DFT results

| compound | space group | case | method | remark | result | measured |
|---|---|---|---|---|---|---|
| ZrTaMoSi6 | P2 | - | DFT-PBE | - | mean density of states in a window of roughly ±0.2 eV centred on E_F 0.309 states/eV per atom | - |
| rock salt TiN | - | -0.75% biaxial strain in the (001) plane | r2SCAN+rVV10 | - | lowest zone-center optical phonon frequency (negative if imaginary) 521.7 cm⁻¹ | - |
| HfTaC2 | P4/mmm | - | DFT (LDA) | - | cell volume per atom 11 Å³ per atom | - |
| Ga3NPAs | Cm | +0.5% biaxial strain in the (001) plane | DFT-PBEsol | - | cell volume per atom 18 Å³ per atom | - |
| zinc blende AlN | - | - | PET-OMat-S+D3(BJ) (machine-learned potential) | - | cell volume per atom 10 Å³ per atom | AlN (P63mc): volume 10.43 Å³/atom (diffraction) |
| SnGe3 | P3m1 | -1.2% uniaxial strain along [0001] | GFN1-xTB (tight binding) | - | ΔE vs. the undeformed cell 1.045 meV/atom; uniaxial normal stress (compression negative) -1.118 GPa | - |
| BaSrZr2O6 | P4/mmm | +3.6% shear strain between [100] and [001] | DFT-PBEsol | - | calculated smallest valence-to-conduction band gap at the same k-point 3.159 eV | - |
| Si3Ge5 | Pmm2 | - | DFT (r2SCAN) | - | unit cell dimension a 3.947 angstrom; unit-cell parameter b 7.892 angstrom; lattice constant c 5.566 angstrom; calculated density 4.285 g/cm3; mean nearest-neighbour distance 2.395 angstrom; min. Ge–1NN distance 2.405 angstrom | - |
| Mo4S3O5 | - | two-dimensional structure | DFT (r2SCAN) | - | lowest zone-center optical phonon frequency (negative if imaginary) 192.8 cm⁻¹ | - |
| TiSnS4 | P3m1 | -1.5% uniaxial strain along [11-20] | PBE+D3(BJ) | doubtful: the gap is so narrow that the bands may be inverted | effective mass of electrons 0.71 mₑ | - |
| TeSiO4 | Cmmm | - | DFT-PBE | doubtful: it includes the strain energy of another functional's geometry | ΔE_f -1.4 eV per atom | - |
| WMo5N6 | P-3m1 | - | DFT (r2SCAN) | - | mean density of states in a window of roughly ±0.4 eV centred on E_F 0.458 states/eV per atom | - |